Computed values

Task: estimate the r2SCAN+rVV10 result for SnGeBi2Se5 in R3m (remark: doubtful: the gap is so narrow that the bands may be crossed or inverted).
Answer: calculated minimum direct band gap 0.257 eV

Task: estimate the HSE result for ZnCu2Br4 in No. 111 (at 1.5 GPa).
Answer: calculated minimum direct band gap 2.814 eV

Task: estimate the HSEsol+SOC result for NaGeSb in P63mc (-1% biaxial strain in the (0001) plane).
Answer: calculated minimum direct band gap 1.245 eV, strain energy per atom 1.602 meV/atom and average in-plane stress (tensile positive) -0.960 GPa

Task: estimate the HSE result for MgGe3S2Se2 in No. 166.
Answer: calculated minimum direct band gap 0.795 eV and reciprocal of the direction-averaged inverse hole effective mass 0.183 mₑ

Q: What does r²SCAN give for Al3SbAs2 in No. 119?
A: The calculated minimum direct band gap is 1.596 eV.

Q: What does HSE give for CdSrO2 in No. 62?
A: The calculated minimum direct band gap is 2.105 eV.

Q: What does HSE give for Al4N2PAs in No. 82?
A: The calculated minimum direct band gap is 2.291 eV.

Task: estimate the r²SCAN result for Zn2MgSeTe2 in No. 156.
Answer: calculated minimum direct band gap 1.069 eV

Task: estimate the mTASK result for Al2LiS3I in No. 8.
Answer: calculated minimum direct band gap 4.032 eV

Q: What does HSE give for rhombohedral ZrPbO3 in No. 160?
A: The calculated minimum direct band gap is 4.210 eV.

Q: What does HISS give for SnCu2O2 in No. 15 (on the lattice of Cu2PbO2)?
A: The calculated minimum direct band gap is 2.949 eV.

Q: What does rMGGAC give for GaPS2Se2 in P1?
A: The calculated minimum direct band gap is 3.079 eV.

Task: estimate the r2SCAN+D3(BJ)-ATM result for NbScO4 in No. 12.
Answer: calculated minimum direct band gap 4.215 eV
In the lab, NbScO4 (P2/c) shows an optical gap of 4.8 eV (from a fit with excitons, not a Tauc plot, at room temperature, by diffuse reflectance, on a powder).

Q: What does GW (G0W0 from r2SCAN) give for Mg3CdSe4 in R-3m (on the lattice of Mg3ZnSe4)?
A: The calculated minimum direct band gap is 2.732 eV.

Q: What does DD-PBE0+SOC give for La3O4At in No. 123?
A: The calculated minimum direct band gap is 3.587 eV.

Q: What does DD-r2SCANH give for Al2PAsO8 in No. 65?
A: The calculated minimum direct band gap is 5.737 eV.

Task: estimate the HSE result for AlGaIn2P4 in No. 115.
Answer: calculated minimum direct band gap 2.164 eV

Task: estimate the HSE06+D3 result for PtHfS4 in No. 164 (-2% biaxial strain in the (0001) plane).
Answer: calculated minimum direct band gap 2.273 eV, strain energy per atom 11.23 meV/atom and average in-plane stress (tensile positive) -4.377 GPa

Task: estimate the HSE result for Nb2Mg2S7 in No. 12.
Answer: calculated minimum direct band gap 1.535 eV

Q: What does HLE16 give for Rb2LiBi in Cmcm (-2% biaxial strain in the (001) plane)?
A: The calculated minimum direct band gap is 1.336 eV.

Task: estimate the TPSSh result for HfSrO3 in No. 148 (+2% biaxial strain in the (0001) plane).
Answer: calculated minimum direct band gap 5.467 eV
Experimentally, HfSrO3 (Pnma) has a band gap of 6.1 eV (film, spectroscopic ellipsometry).

Task: estimate the HSE result for AlB2P3 in No. 156 (-1.5% uniaxial strain along [0001]).
Answer: calculated minimum direct band gap 2.360 eV, strain energy per atom 3.335 meV/atom and uniaxial stress σ (positive in tension) -4.960 GPa

Task: estimate the HSE12s result for AlBNP in No. 156 (-0.75% biaxial strain in the (0001) plane).
Answer: calculated minimum direct band gap 2.265 eV

Task: estimate the HSE result for Al3B2P5 in Imm2.
Answer: calculated minimum direct band gap 1.312 eV